According to PBE+D3(BJ), AlGa₂B₃N₃As₃ (space group P6̄2m) has an atomic volume of 16 Å³ per atom. At the HSE06@PBE level, InGaAlN₃ (space group Cm) shows a calculated minimum direct band gap of 2.489 eV. At the LDA level, KRbSn₂O₃ (space group R3̄m) shows a directional harmonic mean hole mass ⟨1/mh*⟩⁻¹ of 0.153 m_0. Experiment gives AlCu (C2/m) a volume of 14.03 Å³/atom (diffraction). At the EAM (force field) level, AlCu (space group Pmmn) shows an atomic volume of 13 Å³ per atom. At the PBE level, RhSb₂Se₈ (space group P1̄) shows a DOS within ~0.4 eV of EF of 0.354 states/eV per atom, a Hill shear modulus of 16.39 GPa, an E_Hill of 43.23 GPa, a maximum zone-centre vibrational frequency of the computational cell of 229.5 cm⁻¹, a Poisson's ratio (Voigt–Reuss–Hill average) of 0.319 and a longitudinal sound velocity vl (polycrystalline) of 3.263 km s⁻¹. At the r2SCAN level, a two-dimensional structure of In₂Ga₄SeS₅ shows a lattice parameter a of 3.712 Å, a lattice constant b of 19.32 Å and a thickness t measured between outermost atomic centres of 5.144 Å. When Ge3N4 (P63/m) is measured, the bulk modulus is 218 GPa (β). According to r2SCAN, beta-Ge₃N₄ (space group P6₃/m) has a bulk modulus of 199 GPa. According to PET-OMat-S (machine-learned potential), bismuth substituting for selenium in a sheet of TiSSe (on 1 of 12 sublattice sites) has a substitution energy of 1.5 eV. According to r2SCAN, Ga₄Ta₃NbO₁₆ (space group I4̄2m) has an E_f of -2.6 eV atom⁻¹. According to PBEsol+D3(BJ), a neutral O vacancy in MgO (space group Pm-3n) (24-atom cell, Mg-rich) has a formation energy E_f of 0.9 eV. According to PBE, Ni2Cu2Al3In (space group I4mm) has a DOS within ~0.4 eV of EF of 0.231 states/eV per atom and a NiCuAl₂–NiCuIn₂ mixing energy (P4/mmm endmembers as reference) of 30.25 meV atom⁻¹. At the optB88-vdW level, iron substituting for molybdenum (next to 6 Te) in ordered MoSe₀.₅Te₁.₅ (space group P3m1) (doped at 1 in 8, biaxially strained by -2.25% in the (0001) plane) shows a largest local spin magnetic moment μ_spin of 1.896 Bohr magnetons. Measurements on In0.5Al0.5P (alloy, F-43m) find a smallest direct gap of 2.69 eV (film, 5 K). At the HSE06@PBE level, CuPt-ordered In₀.₅Al₀.₅P shows a calculated E_gap of 2.1 eV. According to PET-OMAD-S (machine-learned potential), a neutral Ga-on-Nb antisite in A15 Nb3Ga (space group Pm-3n) (32-atom cell, Nb-rich) has a formation energy E_f of 0.6 eV. At the PBEsol level, TaTiC₂ (space group P4/mmm) shows a DOS within ~0.2 eV of EF of 0.295 states/eV per atom and a mean carrier speed at the Fermi energy of 6.981 10⁵ m/s. According to HSE06, the (010) facet of Mg₂ZnO₃ (space group Immm) (slab thickness = 4.3 Å) has a calculated E_gap of 3.8 eV.